DFT results

Crystal; Space group; System; Theory; Remark; Result; experiment
Hf2TcAl; P4/mmm; -; r²SCAN; -; "electron–phonon coupling constant times mean square phonon energy in r2SCAN 66 meV²; ω_log (r2SCAN) 17.1 meV"; -
In₄As₃S; I4̄2m; -; r²SCAN+rVV10; -; formation energy -0.34 eV/atom; -
LaRu₂C₂; I4/mmm; -; r²SCAN; -; cell volume per atom 14.7 A^3/atom; -
AgCuHgSnS₄; I4̄; -; HSE; -; cell volume per atom 23.2 A^3/atom; -
CaBiO3; R3; -; HSE; -; calculated Eg 2.82 eV; -
Ba₃CoO₅; I4/mcm; -; r²SCAN; -; "density 5.93 g/cm^3; formation energy ΔEcp relative to the most competing phases -12 meV per atom; E_coh per atom 5.19 eV/atom"; -
Dy₂MgTiO₆; P2₁/c; -; HSE; 4f levels left out; calculated Eg 5.01 eV; -
Y4Al4O11; P1; -; r²SCAN+rVV10; -; "density 5.27 g/cm^3; formation energy ΔEcp relative to the most competing phases 82 meV per atom; E_coh per atom 6.88 eV/atom"; -
Sc₂O₂Se; P6₃/mmc; -; DD-r²SCANH with spin-orbit coupling; -; calculated Eg 2.34 eV; -
CuScTe₂; R3m; -; HSE; -; calculated Eg 0.75 eV; -
δ′-Ti₂N; I4₁/amd; -; r²SCAN, for the best-conducting or the mean polarisation; above a zero of ε1 at 0.51 eV that is too damped to count; lowest plasmon excitation energy (polarization-averaged or polarized along the best-conducting direction) 14.97 eV; -
TaPt; Pmma; -; GGA-PBEsol; -; "density 19.58 g/cm^3; formation energy ΔEcp relative to the most competing phases 18 meV per atom; total DOS at the Fermi energy 0.79 per eV per atom"; -
alpha-Zn2V2O7; C2/c; -; HSE; -; calculated smallest valence-to-conduction band separation at the same k-point 4.15 eV; -
defect chalcopyrite HgIn₂Te₄; -; -; HSE; -; calculated smallest valence-to-conduction band separation at the same k-point 1.30 eV; band gap = 0.86 eV (defect chalcopyrite, 298 K, structure assignment uncertain)
LiHo3Ge2O8F2; C2/c; -; Boltzmann equation in r²SCAN; -; "coherence fraction κC/(κP + κC) at 300 K from r2SCAN BTE calculations 16.77 %; κL,max/κL,min at 300 K (r2SCAN, BTE) 1.11; lowest principal lattice thermal conductivity at 300 K from the phonon Boltzmann equation with r2SCAN force constants 2.59 W m⁻¹ K⁻¹; average phonon broadening relative to mode frequency at 300 K from the BTE with the r2SCAN functional 2.83 %; directionally averaged lattice contribution to the thermal conductivity at 300 K (DFT, r2SCAN) 2.72 W m⁻¹ K⁻¹"; -
wurtzite MgS; P6₃mc; -; r²SCAN; -; cell volume per atom 22.7 A^3/atom; MgS (Fm-3m): volume = 17.61 Å³/atom (diffraction)
(100) PrPd₄Sb₂ surface; P4₂/mnm; -; r²SCAN; -; γ_surf 1.12 J/m2; -
Y₃CBi; Cmmm; -; r²SCAN+rVV10; -; cell volume per atom 24.0 A^3/atom; -
(101) Pd₂Si surface; I4/mmm; -; r²SCAN; -; γ_surf 1.08 J/m2; -
Fe₅Al₄Si; P4/mmm; -; r²SCAN; -; "density 5.73 g/cm^3; formation energy ΔEcp relative to the most competing phases 29 meV per atom; E_coh per atom 4.47 eV/atom; total DOS at the Fermi energy 0.39 per eV per atom"; -
NbVGeC; P63mc; -; r²SCAN; -; bulk modulus B 198 GPa; -
MnPt₇; Fm3̄m; -; r²SCAN; -; cell volume per atom 15.2 A^3/atom; -
Sr₃CrSe₅; P6₃/mcm; -; r²SCAN; -; cell volume per atom 25.1 A^3/atom; -
MgMo₂O₄; Fd3̄m; temperature: 300, grain: 50, mass of: Mg, mass: 300.0; Boltzmann equation in r²SCAN+U, with Mg's mass set to 300; without scattering by spins; "Tr(κph)/3 at T = 300 K from the phonon Boltzmann equation at the r2SCAN+U level, with one atomic species assigned a different mass 16.72 W m⁻¹ K⁻¹; phonon thermal conductivity κph in the best heat-conducting direction at 300 K with the mass of one atomic species altered (Boltzmann transport, r2SCAN with a Hubbard U correction) 16.72 W m⁻¹ K⁻¹; lowest directional κL at 300 K (r2SCAN+U, phonon BTE, one element's mass altered) 16.72 W m⁻¹ K⁻¹; ratio of highest to lowest directional lattice thermal conductivity at 300 K from the Boltzmann transport equation with r2SCAN+U and a modified atomic mass for one element 1.00; average κL without isotope scattering at 300 K (r2SCAN+U BTE, one element's mass changed) 18.63 W m⁻¹ K⁻¹; lattice thermal conductivity along the a axis at 300 K from the Boltzmann transport equation using r²SCAN+U, with the mass of one element altered 16.72 W m⁻¹ K⁻¹"; -